Crystal & Space group & measured & Theory & Volume [Å^3/atom] \\
\hline
rhombohedral Rb$_{3}$Zn$_{2}$F$_{8}$ & R$\bar{3}$m & - & r²SCAN & 18 \\
tetragonal Sr$_{3}$Au$_{2}$ & P4/mbm & Sr3Au2 (R-3): volume 32.59 Å³/atom (diffraction) & r²SCAN & 32 \\